DFT results

With PBE, we obtain for rutile MgF2 in P42/mnm (at 2 GPa) a harmonic average of the effective mass of holes over crystal directions of 3.040 m₀.
Calculations on ordered KMgSb0.25P0.75 in I4mm with PET-OMAD-S (machine-learned potential) yield an average volume per atom of 26 Å^3/atom.
Calculations on theta-tantalum nitride (uniaxially strained by +1.5% along [1-100]) with PBE yield a N(E) within ~0.2 eV of EF of 0.032 states/eV per atom, a strain energy of 4.175 meV per atom and a uniaxial stress (tension positive) of 8.148 GPa.
With r²SCAN, we obtain for hcp zinc in P6_3/mmc (+2.4% equibiaxial strain in (0001)) an average volume per atom of 14 Å^3/atom. In the lab, unstrained Zn (P63/mmc) shows a volume of 15.21 Å³/atom (diffraction).
Calculations on CdS (cadmium sulfide) in Cmc2_1 with PET-OMAD-S (machine-learned potential) yield a B0 of 60 GPa. Measurements on CdS (P63mc) find a bulk modulus of 62 GPa.
With PBEsol, we obtain for zinc-blende gallium antimonide an isotropic shear modulus μ (Hill approximation) of 30.79 GPa, an isotropic Young's modulus in the Voigt–Reuss–Hill (VRH) scheme of 77.10 GPa, a C11 of 81.11 GPa, a C12 of 37.22 GPa, a C44 of 38.62 GPa and a Voigt-Reuss-Hill Poisson ratio ν_VRH of 0.252. In experiments on it, the shear modulus is 34.2 GPa (isotropic average of measured elastic constants), the Young's modulus is 76 GPa (sphalerite), the C11 is 89.7 GPa (single crystal, 298 K, adiabatic), the C12 is 40.23 GPa (single crystal, 300 K), the C44 is 43.3 GPa (cubic, 298 K) and the Poisson's ratio is 0.248 (isotropic average of measured elastic constants).
With LDA (VWN), we obtain for GaBP2 in P3m1 (remark: doubtful: the gap is so narrow that the bands may be inverted) an electron effective mass of 0.33 m₀.
With PBEsol, we obtain for fcc copper (+1.5% equibiaxial strain in (001)) an electron-phonon resistivity at 300 K of 2 μΩ-cm. When unstrained Cu (fcc, Fm-3m) is measured, the resistivity is 1.72 μΩ cm (293 K).
With PBE+D4, we obtain for zinc-blende boron phosphide an electron effective mass of 0.31 m₀. Experimentally, it has an electron mass of 0.67 m_e (zincblende, 300 K).
Calculations on NaInO2 (sodium indate) in R-3m with optB88-vdW yield an electron effective mass of 0.26 m₀.
With PBEsol, we obtain for NiCu2Pt in F-43m a N(E) within ~0.2 eV of EF of 0.983 states/eV per atom, a mean magnitude of the group velocity on the Fermi surface of 2.241 10⁵ m/s, a spin polarization near EF of -41.10 %, a maximum atom-resolved spin moment of 0.356 μB, a Drude plasma energy ħω_p averaged over directions of 4.243 eV and a directionally averaged resistivity–mean free path product of 10.54 10⁻¹⁶ Ω m².
With PBEsol, we obtain for SrCd2Sb2 in P-3m1 an average volume per atom of 30 Å^3/atom. As measured, SrCd2Sb2 (P-3m1) has a volume of 30.04 Å³/atom (diffraction).
With LDA, we obtain for hexagonal graphite (carbon) ([1-100]–[11-20] shear strain: +3%) a strain energy of 9.870 meV per atom and a τ_shear of 12.78 GPa.
Calculations on A15 V3Sn with PBEsol yield a B0 of 179 GPa.
With r²SCAN, we obtain for Ti2CO in R-3m an average volume per atom of 10 Å^3/atom.
With r²SCAN, we obtain for TiBr2 in Fm-3m a maximum atom-resolved spin moment of 1.484 μB.